Computed values

crystal & symmetry & measured & functional & calculated Eg^dir [eV] & calculated band gap including spin-orbit coupling [eV] \\
\hline
Bi₂Te₂Se & No. 11 & Bi2Te2Se (R-3m): band gap 0.3 eV (n-type); Bi2Te2Se (tetradymite, rhombohedral, R-3m): band gap 0.26 eV (powder, 300 K, diffuse reflectance FT-IR) & r2SCAN+rVV10 & 0.80 & 0.09 \\